| Formula | Space group | System | Functional | Remark | Result | observed |
|---|---|---|---|---|---|---|
| RuPt2Al4 | No. 166 | - | BEEF-vdW | - | density of states within about 0.4 eV of the Fermi level 0.291 states/eV per atom | - |
| HfZrIn2N4 | Imma | - | PET-MAD-S 1.6 (machine-learned potential) | - | shear modulus (Hill average) 123.1 GPa; Young's modulus (Hill average) 305.8 GPa; highest zone-centre vibration of the computed cell 508.0 cm⁻¹; energy of mixing from HfInN2 and ZrInN2 in the P4/nmm structure -3.164 meV/atom; Poisson's ratio (Hill average) 0.242; longitudinal speed of sound in a polycrystal 6.226 km/s | - |
| Au4AgCu2Sn5 | No. 156 | Zn-on-Au substitution (site 2 of 4), 1 in 12 | DFT-LDA | doubtful: it includes the strain energy of another functional's geometry | substitution energy 0.37 eV | - |
| BiInTeS2 | No. 6 | - | rVV10 | - | volume 28.2 Å³/atom | - |
| Cs2AgIrCl6 | No. 225 | (110) surface plane, 7.1 Å film | HSE06 hybrid DFT | - | ionization energy 6.38 eV | - |
| Cu7Al3 | No. 12 | (110) surface plane, 10.7 Å film | HSE06 hybrid DFT | - | theoretical band gap 0.00 eV | - |
| Y4Ir3Au | P4/mmm | Ta substituting for Y (13-fold site), 6.25% Ta | r2SCAN meta-GGA | - | lattice constant a 3.421 Å; lattice constant c 14.04 Å; mean distance from the doped site to its 13 nearest neighbours 3.035 Å; change in volume per atom -0.847 % | - |
| Sc5Bi4Te | I4/m | neutral O interstitial, 30-atom cell | HSE06 hybrid DFT | - | density of states within about 0.4 eV of the Fermi level 0.175 states/eV per atom | - |
| CsNaPbF6 | No. 149 | - | DFT-LDA | - | theoretical widest gap near the Fermi level 3.672 eV; theoretical gap between filled and empty levels 3.672 eV | - |
| Zr4NiP | No. 124 | (101) surface plane, 6.1 Å film | HSE06 hybrid DFT | - | work function 3.37 eV | - |
| calcium indate | No. 63 | neutral Ca-site vacancy, 28-atom cell | r2SCAN+D4 | - | net spin moment of the cell 2 μB; largest spin moment on one atom 0.583 μB | - |
| KLiZnTe2 | No. 12 | (100) surface plane, 6.0 Å film | HSE06 hybrid DFT | - | theoretical smallest direct gap 2.296 eV | - |
| In3GaSe4 | P3m1 | Zn substituting for Ga, 1 in 4 | rev-vdW-DF2 | - | substitution energy 0.32 eV | - |
| CaCuIn2 | Cmcm | (010) surface, 16.0 Å film | r2SCAN meta-GGA | - | density of states within about 0.2 eV of the Fermi level 0.324 states/eV per atom | - |
| Tl5F3Br2 | No. 12 | S-on-Br substitution, 16.7% S | DFT (PBEsol) | doubtful: the moment doesn't fit the electron count, so bands are partly filled on this k-mesh | theoretical widest gap near the Fermi level 1.165 eV; theoretical gap between filled and empty levels 0.000 eV | - |
| URuAl | No. 189 | neutral antisite Al on the Ru sublattice (next to 6 Al and 3 U), 27-atom cell, from the pure elements | SevenNet-0 (machine-learned potential) | - | formation energy 1.15 eV | - |
| Mn5FeGe3 | P63/mcm | neutral Ge vacancy, 36-atom cell | r2SCAN meta-GGA | - | density of states within about 0.4 eV of the Fermi level 0.589 states/eV per atom; spin polarisation near the Fermi level -37.62 %; net spin moment of the cell 78.82 μB; largest spin moment on one atom 3.686 μB | - |
| TiPd2Au4 | No. 12 | - | EAM (force field) | without LO-TO splitting | highest zone-center phonon frequency 209 cm-1 | - |
| wolframite-type scandium niobate | - | (010) surface plane, 11.3 Å film | HSE06 hybrid DFT | - | theoretical smallest direct gap 5.407 eV | bulk ScNbO4 (monoclinic wolframite-type, P2/c): band gap = 4.8 eV (powder, UV-vis diffuse reflectance) |
| Ru2CoNi2Al5 | No. 99 | (110) surface plane, 8.3 Å film | DFT-LDA | doubtful: it includes the strain energy of another functional's geometry | surface energy 2.45 J/m2 | - |
| Rh8Al | No. 139 | (110) surface plane, 11.3 Å film | PET-OMAD-S (machine-learned potential) | - | surface energy 2.47 J/m2 | - |
| Ga2B3P5 | Cm | - | DD-r2SCANH | - | onset of strong absorption (10 per μm) 3.682 eV; reflectance at 589 nm 27.73 %; refractive index at 589 nm 3.225; extinction coefficient at 589 nm 0.011; refractive index at 193 nm 3.089; extinction coefficient at 193 nm 3.420 | - |
| Ti2NbAl3 | Cmmm | In substituting for Al (next to 4 Al, 2 Nb and 6 Ti), 1 in 18 | r2SCAN+SOC | - | density of states within about 0.4 eV of the Fermi level 0.617 states/eV per atom | - |
| Ti3Ta4NbC4 | No. 156 | neutral Ta self-interstitial, 48-atom cell, from the pure elements | SCAN+rVV10 | doubtful: it includes the strain energy of another functional's geometry | formation energy 4.00 eV | - |